compound	space group	system	method	remark	result	observed
zinc-blende boron arsenide	-	(110) facet, film thickness 15.3 Å	GGA-PBEsol	-	CBM depth below vacuum 4.89 eV	-
rutile germania	P42/mnm, no. 136	(110) facet, film thickness 9.4 Å	revPBE+D3(BJ)	-	CBM depth below vacuum 6.05 eV	-
Al2InLiP4Sr	P-42m, no. 111	-	PET-OMat-S (machine-learned potential)	-	polycrystalline shear modulus in the Voigt-Reuss-Hill approximation 12.64 GPa; Hill-averaged Young's modulus 35.20 GPa; highest zone-center phonon frequency of the computed cell 473.4 cm^-1; Poisson's ratio νH in the Hill approximation 0.392; polycrystalline P-wave velocity 4.890 km s⁻¹; transverse sound velocity vt of the polycrystalline aggregate 2.061 km s⁻¹	-
BiSSbTe2	R3m, no. 160	-	PBE+D3(BJ)	-	elastic modulus C13 27.35 GPa; elastic modulus C33 48.44 GPa; elastic modulus C44 33.67 GPa	-
LaPd5YZn5	P3m1, no. 156	neutral V_Pd (next to 6 Pd and 2 Zn), vs. pure elements, 36 atoms/cell	GGA-PBE	doubtful: it includes the strain energy of another functional's geometry	formation energy E_f 1.24 eV	-
CNNbTa	R3m, no. 160	(11-20) facet, film thickness 9.4 Å	RPBE	doubtful: it includes the strain energy of another functional's geometry	surface energy per unit area 2.39 J m⁻²	-
C3GeSn4	R3m, no. 160	-	r²SCAN	-	electronic DOS in a window of about ±0.4 eV centered on the Fermi energy 0.130 states/eV per atom	-
AlInN2	I-42d, no. 122	(110) facet, film thickness 10.0 Å	r2SCAN+D3(BJ)	-	CBM depth below vacuum 4.13 eV	-
Ge2HfO8Zr	I-4, no. 82	Ga_Ge (site 2 of 2), 1/4 substitution	PW91	-	net μ_spin per cell 1 μB; largest local magnetic moment (spin contribution) 0.097 μB	-
N2OTi2	Cc, no. 9	(010) facet, film thickness 7.7 Å	GGA-PBE	-	surface energy per unit area 1.07 J m⁻²	-
thiospinel manganese thiochromite	-	neutral Mn_Cr, 28-site supercell	GGA-PBE	not the ground state; doubtful: the moment doesn't fit the electron count, so bands are partly filled on this k-mesh	calculated gap between the highest occupied and lowest unoccupied levels 0.000 eV; calculated widest gap in the density of states around EF 0.208 eV	-
CaF6Sr2	P-3m1, no. 164	(11-20) facet, film thickness 5.9 Å	HSE06@PBE	-	CBM depth below vacuum 0.80 eV	-
CGeSi2	P3m1, no. 156	(11-20) facet, film thickness 8.6 Å	GGA-PBEsol	-	surface energy per unit area 0.37 J m⁻²	-
CdNa2Se4Sn	C2/m, no. 12	(010) facet, film thickness 9.9 Å	GGA-PBEsol	-	VBM depth below vacuum 4.85 eV	-
AlGa2GeLi2	P1, no. 1	Pb_Ga (site 3 of 4), 1/8 substitution	SCAN	-	electronic DOS in a window of about ±0.4 eV centered on the Fermi energy 0.211 states/eV per atom	-
Ga5InSeTe5	-	sheet	GGA-PBEsol	doubtful	VBM depth below vacuum 5.29 eV	-
YGa2	P6/mmm	(11-20) surface, 10.6 Å film	GGA-PBE	-	surface energy per unit area 1.18 J m⁻²	-
HfN2Ti	P4/mmm, no. 123	-	GGA-PBE	doubtful: it includes the strain energy of another functional's geometry	formation energy from the elements -1.70 eV atom⁻¹	-
α-titanium trichloride	-	sheet, 1L nanosheet	PBE+D3(BJ)	-	formation energy from the elements -1.64 eV atom⁻¹	-
Al9BaFe2	P6/mmm, no. 191	Cu_Fe, 16.7% Cu substitution	GGA-PBEsol	-	unit cell dimension a 7.950 angstrom; lattice constant c 3.938 angstrom; mean dopant-site bond length (CN = 9) 2.521 angstrom; volume change per atom 0.475 %	-
CsF6TiTl	P3m1, no. 156	-	GGA-PBEsol	-	K0 11 GPa	-
M'-yttrium tantalate	P2/c, no. 13	-	GGA-PBEsol	-	cell volume per atom 12.1 Å3/atom	volume = 12.21 Å³/atom (diffraction)
Fe3Co2Ni	P4/mmm	Pt substituting for Ni, 11.1% Pt	GGA-PBE	-	unit cell dimension a 2.875 angstrom; lattice constant c 8.460 angstrom; mean dopant-site bond length (CN = 8) 2.579 angstrom; volume change per atom 0.818 %	-
GeO8Si3	Cmmm, no. 65	neutral V_O (site 2 of 3), vs. pure elements, 24 atoms/cell	GGA-PBEsol	-	formation energy E_f 6.34 eV	-
gallium niobate (GaNbO4)	Cmmm, no. 65	(010) facet, film thickness 6.7 Å	GGA-PBE	-	VBM depth below vacuum 7.37 eV	-
CaF2-type cobalt disilicide	-	Al_Si, 1/16 substitution	r2SCAN+rVV10+SOC	-	electronic DOS in a window of about ±0.4 eV centered on the Fermi energy 0.368 states/eV per atom	-
InAlPAs	R3m	(11-20) surface, 4.1 Å film	r2SCAN+rVV10	-	calculated energy band gap 2.18 eV	-
Cu3SbSe4	Fmm2, no. 42	-	MS2	-	calculated energy band gap 0.00 eV	Cu3SbSe4 (I-42m): band gap = 0.31 eV (298 K)
Al3As6Ga5InSb3	P31m, no. 157	-	PBE+D3(BJ)	doubtful: it includes the strain energy of another functional's geometry	formation energy from the elements -0.23 eV atom⁻¹	-
B20 CoSi	P213	(001) surface, 8.8 Å film	PBE+D2	-	work function Φ 4.52 eV	CoSi (P213): work function = 4.87 eV (polycrystal)
GaLiMg2	Fm-3m, no. 225	-	optB88-vdW	doubtful: the k-mesh, or the interpolation on it, may be too coarse	electronic DOS in a window of about ±0.4 eV centered on the Fermi energy 0.198 states/eV per atom	-
NbSe4Te4W3	Pm, no. 6	-	optB88-vdW	-	formation energy from the elements -0.36 eV atom⁻¹	-